* tetragonal ordered Ta0.25Nb0.75 (P4/mmm): DFT-PBEsol resistivity ρ at 300 K 17.6 μΩ·cm
* tetragonal ordered Ga0.5Al0.5N (P-4m2): PET-OMAD-S (machine-learned potential) (remark: without LO-TO splitting) maximum zone-center phonon frequency (no LO-TO splitting) 763 cm-1
* rock-salt BaSe (Fm-3m): PBEsol+SOC CBM effective mass 0.38 m_0
* MoW2 (P-3m1): DFT-PBEsol average DOS within approximately ±0.2 eV of the Fermi level 0.502 states/eV per atom, mean Fermi speed 7.803 10⁵ m/s, polarization-averaged intraband plasma energy 7.928 eV, ħω_p,ab 7.904 eV, Drude plasma frequency for light polarized along c 7.976 eV, orientation-averaged ρλ product 7.382 10⁻¹⁶ Ω m²
* hcp Mg (P6_3/mmc), +1.5% biaxial strain in the (0001) plane, other dimensions held: DFT-PBE lowest zone-center optical phonon frequency (negative if imaginary) 152.9 cm-1
* trigonal Li2MgO2 (P-3m1): MACE-MPA-0+D3(BJ) (machine-learned potential) formation enthalpy -2.39 eV/atom
* ε-TiH2: DFT-PBEsol (remark: doubtful) mean Fermi speed 2.409 10⁵ m/s
* ZnO: PW91 cell volume per atom 12.3 Å³ per atom; vs lab value: volume 11.90 Å³/atom (293 K, diffraction)
* TiTaN (P3m1): DFT-PBEsol formation enthalpy -1.26 eV/atom
* alpha-quartz SiO2 (P3_121), -1.5% biaxial strain in the (0001) plane: DFT-PBEsol cell volume per atom 12.5 Å³ per atom; vs lab value: unstrained SiO2 (P3121): volume 12.56 Å³/atom (diffraction)
* Y2C (R-3m), -2% biaxial strain in the (0001) plane: DFT-r2SCAN ρλ figure of merit for basal-plane transport 15.40 10⁻¹⁶ Ω m², out-of-plane (c-axis) ρλ product 41.23 10⁻¹⁶ Ω m², strain energy per atom 11.09 meV per atom, average in-plane stress (σxx + σyy)/2 (tensile > 0) -4.060 GPa
* cubic RuNbSi (F-43m): DFT-r2SCAN average DOS within approximately ±0.2 eV of the Fermi level 1.198 states/eV per atom, mean Fermi speed 3.233 10⁵ m/s